First-principles data

1. Sn4TeS3Se4 [P3m1], sheet, 1 layer: revPBE+D3(BJ) electron affinity 5.17 eV
2. alpha-germanium monoselenide [Pnma, No. 62]: optB88-vdW calculated minimum direct band gap 1.086 eV [measured: smallest direct gap 1.15 eV (single crystal, room-temperature absorption)]
3. KBi₄O₆I [P6/mmm, No. 191]: r²SCAN V/N 25.8 Å³ per atom
4. CoNiB [Ima2]: r²SCAN average DOS within approximately ±0.2 eV of the Fermi level 0.738 states/eV per atom, spin polarisation in the vicinity of the Fermi level -51.24 %, maximum local spin moment 1.269 Bohr magnetons
5. ZrWN₂O₂ [C2/m, No. 12]: HSE06@PBE calculated band gap 2.39 eV
6. ordered In₀.₂₅Al₀.₂₅Ga₀.₅As [P4̄2m, No. 111]: HSE (remark: doubtful: it includes the strain energy of another functional's geometry) formation energy referenced to the P4̄3m phases of InGa₃As₄ and InAl₃As₄ 0.187 meV per atom
7. BaSrZrSnO₆ [I4/mmm, No. 139]: WC (remark: doubtful: it includes the strain energy of another functional's geometry) E_form -2.99 eV/atom
8. (112̄0) Ag₂In surface [R3̄m, No. 166], film thickness 7.8 Å: GGA-PBE mean nearest-neighbour distance 2.865 Å, separation of the film's two opposite outermost atomic planes 6.825 Å, shortest interatomic contact 2.787 Å